Computed values

Calculations on Ni<sub>5</sub>GeO<sub>4</sub>(BO<sub>3</sub>)<sub>2</sub> (space group #26) with r2SCAN+U yield a bulk elastic modulus of 185 GPa.
With r2SCAN+U, we obtain for MnPdSO<sub>6</sub> (space group #163) a bulk elastic modulus of 151 GPa.
Calculations on strontium palladium arsenide (SrPd<sub>4</sub>As<sub>2</sub>) (space group #65) with r²SCAN yield a bulk elastic modulus of 83 GPa.
Calculations on CrB2 (space group R-3m) with r²SCAN yield a bulk elastic modulus of 283 GPa. Experiment gives CrB2 (P6/mmm) a bulk modulus of 228 GPa.
With r²SCAN, we obtain for tantalum niobium oxide (TaNbO<sub>5</sub>) (space group #62) a bulk elastic modulus of 109 GPa.
Calculations on CaCuIn2 (space group Cmcm) with r²SCAN yield a bulk elastic modulus of 58 GPa.
With r²SCAN, we obtain for Tb2IrZn (space group P21/m) a bulk elastic modulus of 87 GPa.
With r²SCAN, we obtain for intermetallic Ti<sub>2</sub>Cu<sub>3</sub> (space group #139) a bulk elastic modulus of 147 GPa.
Calculations on intermetallic La<sub>3</sub>Rh<sub>7</sub>Pd<sub>2</sub> (space group #166) with r²SCAN yield a bulk elastic modulus of 154 GPa.
Calculations on TlP5 (space group Pmc21) with r²SCAN yield a bulk elastic modulus of 24 GPa.
Calculations on strontium aluminum oxide (SrAl<sub>2</sub>O<sub>4</sub>) (space group #173) with r²SCAN yield a bulk elastic modulus of 88 GPa.
With r2SCAN+rVV10, we obtain for ZrGeTe (space group #129) a bulk elastic modulus of 51 GPa.